First-principles data

With r²SCAN, we obtain for Ta2CoAl3 (space group R-3m) (+1% uniaxial strain along [11-20], other dimensions held) (remark: without LO-TO splitting) a highest phonon wavenumber at q = 0 (without LO–TO splitting) of 547 cm-1.
Calculations on MoAs2 (space group P63/mmc) with PBEsol+DMFT yield a calculated E_gap of 0.00 eV. Experiment gives MoAs2 (C2/m) a band gap of 0 eV (a metal, no gap).
Calculations on W2CoB2 (space group Immm, No. 71) with r2SCAN+rVV10 yield a D(E) averaged from about 0.2 eV below to about 0.2 eV above EF of 0.469 states/eV per atom.
Calculations on Sr2ZnO3 (space group Immm, No. 71) with PBEsol yield a bulk modulus K of 101 GPa.
With PET-OMAD-S (machine-learned potential), we obtain for hexagonal diamond Si (+2% biaxial strain in the (11-20) plane) a cell volume per atom of 20.6 Å3/atom. In experiments on unstrained Si (Fd-3m), the volume is 20.02 Å³/atom (diffraction).
Calculations on KPt2P2 (space group I4/mmm, No. 139) with PBEsol yield an out-of-plane (c-axis) ρλ product of 280.8 10⁻¹⁶ Ω m².
Calculations on HfZrVN2 (space group R3m, No. 160) with PBEsol yield a lowest optical-branch frequency at the BZ center (negative for an imaginary mode) of 108.4 cm-1, a phonon-limited basal-plane resistivity at 300 K of 44.49 uOhm cm, a 300 K lattice-scattering resistivity along c of 18.42 uOhm cm, an electron-phonon interaction constant lambda of 0.477 and an electron mean free path at 300 K of 4.568 nm.
With WC, we obtain for SrYPt2 (space group Amm2) (on the lattice of CaYPt2) a D(E) averaged from about 0.2 eV below to about 0.2 eV above EF of 0.470 states/eV per atom and an avg. Fermi velocity vF of 5.013 10⁵ m/s.
Calculations on K2CuIrH6 (space group P-3m1) with PBEsol+SOC yield a hole effective mass (harmonic mean over directions) of 1.892 m_0, a Voigt–Reuss–Hill shear modulus of 12.52 GPa, a VRH Young's modulus of 32.54 GPa, an elastic modulus C11 of 41.22 GPa and an elastic modulus C12 of 12.87 GPa.
With PBEsol, we obtain for Ga2Al4InP7 (space group Cm, No. 8) a bulk modulus K of 83 GPa.
With PBEsol, we obtain for Ni2P (space group Fm-3m, No. 225) an elastic modulus C44 of 86.95 GPa, a VRH Poisson's ratio of 0.358, an isotropic aggregate VP of 6.423 km/s, a polycrystalline transverse sound velocity of 3.022 km/s and a Debye temperature from elastic constants of 446.9 K.
Calculations on BaZnGa (space group P4/nmm, No. 129) with r²SCAN yield a bulk modulus K of 25 GPa.